Pb3S2Se (space group C2/m), (100) surface, 12.9 Å film by PBEsol => calculated minimum direct energy gap 0.954 eV
WMoTe4 (space group Cm, monoclinic), sheet, 3 ML by HSE06@PBE => calculated minimum direct energy gap 1.427 eV
B2 KCl (space group Pm-3m), (110) surface, 10.6 Å film by LDA => calculated minimum direct energy gap 4.133 eV; vs lab value: bulk KCl (Fm-3m): optical gap 7.8 eV (lowest absorption peak)
BN (space group P-6m2), sheet, 4 layers by PBE => calculated minimum direct energy gap 4.334 eV; vs lab value: BN (hexagonal (layered), P63/mmc): smallest direct gap 6.42 eV (film, 300 K, photocurrent excitation spectroscopy)
ferroelectric LiTaO3 (space group R3c, rhombohedral) by PBEsol => calculated minimum direct energy gap 3.776 eV; vs lab value: smallest direct gap 4.9 eV (298 K)
ZrO2(010) (space group Pnma, orthorhombic), 5.1 Å thin film by GLLB-SC => calculated minimum direct energy gap 6.598 eV; vs lab value: bulk ZrO2 (monoclinic, P21/c): smallest direct gap 5.3 eV (electron energy loss spectroscopy)
Zn5S3SeTe (space group Imm2, orthorhombic) by HSE06 => calculated minimum direct energy gap 2.258 eV
TlI (space group Fm-3m), (001) surface, 3.6 Å film by HSE06 => calculated minimum direct energy gap 3.521 eV; vs lab value: bulk TlI (Cmcm): band gap 2.8 eV